compound	symmetry	system	expt.	functional	remark	result
SrCF	C2/m, No. 12	-	-	HSEsol	-	electron effective mass 0.82 m0
Ga6ZnCa2	C2/m, No. 12	neutral Ga-on-Zn antisite defect, 36-atom cell	-	SG4	-	density of states N(E) averaged over approximately EF ± 0.4 eV 0.340 states/eV per atom
ZrRb2Cl4Br2 (010) surface	C2/m, No. 12	3.6 Å film	bulk ZrRb2Cl4Br2 (alloy, Fm-3m): optical gap = 3.78 eV (optical band gap)	rev-vdW-DF2	-	calculated band gap 3.31 eV
CaInClBr2	Cmcm	(110) surface, 12.2 Å film	-	HISS	-	EA 2.69 eV
MgCs2I4	I4/mmm, No. 139	-	-	DFT-PBEsol	-	electron effective mass 0.43 m0
GaIr6Ru	P4/mmm, No. 123	neutral interstitial B atom, 32-atom cell	-	HSE12	-	density of states N(E) averaged over approximately EF ± 0.4 eV 0.364 states/eV per atom
Sn7SiGe8	Cm, No. 8	neutral Ge vacancy (site 8 of 8), 48-atom cell, from the pure elements	-	DFT (LDA)	doubtful: it includes the strain energy of another functional's geometry	ΔEf 1.00 eV
PtInAgO4	Imma, No. 74	substitutional Pb on the In site, 1 in 4	-	DFT-r2SCAN	-	a 6.270 Å; unit cell dimension b 6.652 Å; lattice parameter c 9.247 Å; average bond length at the dopant site (6 nearest neighbors) 2.375 Å; change in cell volume per atom 2.034 %
CoCr5 (100) surface	Cmmm, No. 65	7.9 Å film	-	DFT-PBEsol	doubtful	work function φ 4.98 eV
RbFeO6I	P312	-	-	CHGNet 0.3.0+D3(BJ) (machine-learned potential)	-	atomic volume 15.9 Å³ per atom
CaFeIrP2	I-4m2	neutral P vacancy, 25-atom cell	-	DFT (LDA)	-	density of states N(E) averaged over approximately EF ± 0.4 eV 0.508 states/eV per atom
BaIrNiSi2	I-4m2	(100) surface, 6.0 Å film	-	DFT-PBEsol	-	density of states N(E) averaged over approximately EF ± 0.2 eV 0.578 states/eV per atom